DFT results

We ran DFT-PBE on CeIr2B2C (space group I4/mmm) and found that its atomic volume is 12.8 Å3/atom. As measured, it has a volume of 12.79 Å³/atom (diffraction). We ran r2SCAN+D3 on bischofite (MgCl2·6H2O) and found that its atomic volume is 9.7 Å3/atom. Measurements on it find a volume of 10.11 Å³/atom (diffraction). We ran r2SCAN+rVV10 on Nb3SeI7 (space group P3m1) and found that its atomic volume is 31.2 Å3/atom. We ran DFT-HSE06 on MnFe2S4 (space group Pc) and found that its atomic volume is 22.4 Å3/atom.